First-principles data

Within PET-OMAD-S (machine-learned potential), Ag2Sb (space group R-3m) is found to have a GH of 21.37 GPa, an E_VRH of 59.05 GPa, an elastic modulus C11 of 102.0 GPa, an elastic modulus C12 of 70.48 GPa, an elastic modulus C13 of 70.31 GPa and an elastic modulus C33 of 127.7 GPa.
Within PET-OMat-S (machine-learned potential), HfTi2NiSi4 (space group Pm) is found to have a GH of 60.29 GPa, an E_VRH of 158.8 GPa, an isotropic Poisson ratio (VRH) of 0.317, a longitudinal sound velocity vl (polycrystalline) of 6.004 km s⁻¹, a transverse wave speed cT in a polycrystalline solid of 3.108 km s⁻¹ and a Debye temperature (elastic) of 421.8 K.
Within PET-OMat-S (machine-learned potential), L10 PdZn is found to have a GH of 51.28 GPa, an E_VRH of 137.0 GPa, an elastic modulus C11 of 203.5 GPa, an elastic modulus C12 of 90.82 GPa, an elastic modulus C13 of 124.0 GPa and an elastic modulus C33 of 167.5 GPa.
InBP2 (space group P-4m2) was studied in revPBE, where its GH equals 53.88 GPa, its E_VRH equals 133.8 GPa, its elastic modulus C11 equals 162.5 GPa, its elastic modulus C12 equals 27.81 GPa and its elastic modulus C13 equals 55.68 GPa.
In2TeSe (space group R3m) was studied in PBE+D3(BJ), where its GH equals 14.14 GPa, its E_VRH equals 36.06 GPa, its elastic modulus C11 equals 57.84 GPa, its elastic modulus C12 equals 18.58 GPa, its elastic modulus C13 equals 15.02 GPa and its elastic modulus C33 equals 35.38 GPa.
Within SevenNet-l3i5 (machine-learned potential), MgZnGe2O6 (space group R3) (using the MgZnSn2O6 cell parameters) is found to have a GH of 37.36 GPa, an E_VRH of 89.66 GPa, an elastic modulus C11 of 178.4 GPa, an elastic modulus C12 of 81.18 GPa, an elastic modulus C13 of -4.34 GPa and an elastic modulus C33 of 56.57 GPa.
TiPtSi (space group Pnma) was studied in PBEsol, where its GH equals 105.4 GPa and its E_VRH equals 270.0 GPa.
zinc-blende InP (space group F-43m) was studied in GFN1-xTB (tight binding), where its GH equals 25.98 GPa, its E_VRH equals 69.12 GPa, its elastic modulus C11 equals 91.32 GPa, its elastic modulus C12 equals 56.22 GPa, its elastic modulus C44 equals 33.79 GPa and its isotropic Poisson ratio (VRH) equals 0.330. Experiment gives InP (F-43m) a shear modulus of 34.3 GPa (isotropic average of measured elastic constants), a Young's modulus of 86 GPa, a C11 of 102 GPa (zincblende), a C12 of 56.1 GPa (298 K), a C44 of 46 GPa and a Poisson's ratio of 0.36.
Within MACE-MPA-0 (machine-learned potential), ScNbO4 (space group Pmn2_1) is found to have a GH of 48.97 GPa, an E_VRH of 126.8 GPa, an isotropic Poisson ratio (VRH) of 0.295, a longitudinal sound velocity vl (polycrystalline) of 6.027 km s⁻¹, a transverse wave speed cT in a polycrystalline solid of 3.250 km s⁻¹ and a Debye temperature (elastic) of 471.1 K.
Within SevenNet-l3i5 (machine-learned potential), NaLiTa2O6 (space group R32) is found to have a GH of 79.64 GPa, an E_VRH of 199.4 GPa, an elastic modulus C11 of 249.7 GPa, an elastic modulus C12 of 57.32 GPa, an elastic modulus C13 of 89.07 GPa and an elastic modulus C33 of 238.2 GPa.
HfWTa2Si4 (space group Pm) was studied in PET-OMat-S (machine-learned potential), where its GH equals 96.18 GPa, its E_VRH equals 247.8 GPa, its isotropic Poisson ratio (VRH) equals 0.288, its longitudinal sound velocity vl (polycrystalline) equals 5.374 km s⁻¹, its transverse wave speed cT in a polycrystalline solid equals 2.933 km s⁻¹ and its Debye temperature (elastic) equals 390.3 K.
InGaSb2 (space group P3m1) was studied in PBEsol (remark: doubtful), where its GH equals 23.54 GPa, its E_VRH equals 60.33 GPa, its elastic modulus C11 equals 78.70 GPa, its elastic modulus C12 equals 31.69 GPa, its elastic modulus C13 equals 24.11 GPa and its elastic modulus C33 equals 97.24 GPa.